{"compound": "Cr2 N1", "space_group": "P-31m", "method": "r²SCAN", "formation energy [eV/atom]": -0.44, "experimental value": "formation enthalpy = -131.8 kJ/mol (298.15 K)"}
{"compound": "As1 Zn1", "space_group": "Pbca", "method": "vdW-DF-cx", "lattice constant a [Å]": 5.661, "b-axis length [Å]": 7.224, "c-axis lattice parameter [Å]": 7.512, "experimental value": "a = 5.677, b = 7.28, c = 7.559 Å (X-ray diffraction, on the paper's own axes)"}
{"compound": "Ba2ZrS4", "space_group": "I4/mmm", "method": "vdW-DF3-opt2", "formation energy [eV/atom]": -2.05}
{"compound": "monoclinic CdSiO3", "method": "PET-MAD (a learned potential that was trained on r²SCAN), at its own relaxed structure and not DFT's", "formation energy [eV/atom]": -2.37, "experimental value": "formation enthalpy = -1189 kJ/mol (monoclinic, 298 K)"}
{"compound": "wurtzite MgTe", "method": "PET-MAD (a learned potential that was trained on r²SCAN), at its own relaxed structure and not DFT's", "formation energy [eV/atom]": -1.08, "experimental value": "formation enthalpy = -209.3 kJ/mol (wurtzite, 298 K)"}
{"compound": "pyrite-type MnTe2", "method": "B3LYP", "lattice constant a [Å]": 7.137, "experimental value": "a = 6.951 Å (pyrite)"}
{"compound": "B1 ZrN", "method": "revPBE", "V/N [Å³/atom]": 12.3, "experimental value": "volume = 11.99 Å³/atom (diffraction)"}
{"compound": "hcp Y", "space_group": "P6_3/mmc", "method": "r²SCAN", "net spin moment [μ_B/atom]": 0.69}
{"compound": "Cu3 Sb1 Se4", "space_group": "I-42m", "method": "RPBE", "V/N [Å³/atom]": 24.3, "experimental value": "volume = 22.59 Å³/atom (diffraction)"}
{"compound": "åkermanite (Ca2MgSi2O7)", "method": "PBEsol", "static dielectric constant κ": 12.3, "experimental value": "static permittivity = 7.97 (along c, two-terminal capacitance at 1 MHz)"}
{"compound": "B1 Ni2", "space_group": "I4/mcm", "method": "MACE-MPA-0 (a learned potential that was trained on PBE), at its own relaxed structure and not DFT's", "V/N [Å³/atom]": 8.8, "experimental value": "volume = 8.82 Å³/atom (diffraction)"}
{"compound": "Cd1 Ge2 Na2 Se6", "space_group": "Cc", "system": "structure from r2SCAN with the rVV10 vdW correction", "method": "DD-RSH-CAM with spin-orbit coupling", "computed Eg [eV]": 3.06}
{"compound": "D022 TiAl3", "space_group": "I4/mmm", "method": "revPBE", "lattice constant a [Å]": 3.867, "c-axis lattice parameter [Å]": 8.663, "experimental value": "a = 3.854, c = 8.584 Å (DO22, powder diffraction)"}
{"compound": "anti-CdCl2-type Y2C", "method": "r²SCAN0", "formation energy [eV/atom]": -0.42}
{"compound": "Fe1 O1", "space_group": "Fm-3m", "method": "r²SCAN+D4", "spin moment at the Fe site [μB]": 3.41, "experimental value": "ordered moment = 4.03 μB (for Fe, for the composition Fe₀.₉₉O, at 8 K, by neutron diffraction, on a powder)"}
{"compound": "Nb4 O15 Sr5", "space_group": "P-3c1", "method": "revPBE", "formation energy [eV/atom]": -2.77}
{"compound": "scheelite-type BaMoO4", "method": "optB88-vdW", "V/N [Å³/atom]": 16.8, "experimental value": "volume = 16.67 Å³/atom (298 K, diffraction)"}
{"compound": "Dy4 Ga1 S9 Sb1", "space_group": "Aea2", "method": "vdW-DF3-opt2", "lattice constant a [Å]": 13.432, "b-axis length [Å]": 13.720, "c-axis lattice parameter [Å]": 13.944, "experimental value": "a = 13.476, b = 13.81, c = 14.011 Å (293 K, diffraction, on the paper's own axes)"}
{"compound": "rock-salt SnTe", "space_group": "Fm-3m", "system": "on the r2SCAN structure", "method": "G0W0 and the Wannier-Mott model, for the lowest exciton, which may be dark or indirect", "remark": "with the binding by the Wannier–Mott model", "computed optical energy gap [eV]": 0.27, "experimental value": "band gap = 0.18 eV (NaCl type, 300 K)"}
{"compound": "B20 CoSi", "method": "PBE+D3", "V/N [Å³/atom]": 10.5}
{"compound": "NbMn2 Laves phase", "method": "revPBE+D3", "lattice constant a [Å]": 4.755, "c-axis lattice parameter [Å]": 7.814, "experimental value": "a = 4.86, c = 7.96 Å (MgZn2 type (C14))"}
{"compound": "rock-salt PbTe", "space_group": "Fm-3m", "method": "PBEsol", "ε_inf": 30.4, "experimental value": "electronic permittivity = 32"}
{"compound": "C6 Cr23", "space_group": "Fm-3m", "method": "revPBE", "formation energy [eV/atom]": -0.05, "experimental value": "formation enthalpy = -87.2 kcal/mol (298 K)"}
{"compound": "Ca3 Li1 O6 Os1", "space_group": "R-3c", "method": "r²SCANh", "computed direct band gap [eV]": 2.46}